First-principles data

Crystal & Space group & System & Method & Formation energy from the elements [eV atom⁻¹] & measured \\
\hline
Ag2PbMgSe4 & I-4 & - & r2SCAN+rVV10 & -0.46 & - \\
trigonal ZnSc$_{2}$Te$_{5}$ & #156 & - & PBEsol & -0.74 & - \\
petříčekite (CuSe$_{2}$) & - & - & r²SCAN & -0.13 & formation enthalpy -43.1 kJ/mol (at 298 K, by calorimetry) \\
monoclinic SrCa(O$_{2}$)$_{2}$ & #13 & - & HSE06 & -1.95 & - \\
orthorhombic Dy$_{2}$Ti$_{3}$O$_{9}$ & #62 & - & r²SCAN & -3.57 & - \\
orthorhombic In$_{2}$Se$_{3}$ & #44 & - & r²SCAN & -0.68 & In2Se3 (hexagonal): formation enthalpy -343 kJ/mol \\
hexagonal CaPdCuAl$_{3}$ & #187 & spin-restricted & r2SCAN+rVV10 & -0.55 & - \\
orthorhombic ScRh$_{2}$H$_{3}$ & #44 & - & r²SCAN & -0.43 & - \\
orthorhombic Au$_{3}$InSb$_{2}$ & #63 & - & r2SCAN+rVV10 & -0.08 & - \\
tetragonal SrRu$_{2}$Sb$_{2}$ & #139 & - & PBEsol & -0.41 & - \\
tetragonal Sc$_{2}$BC$_{2}$ & #139 & - & r²SCAN & -0.69 & - \\
trigonal Gd$_{2}$SnO$_{2}$Br$_{4}$ & #164 & - & r²SCAN & -2.33 & - \\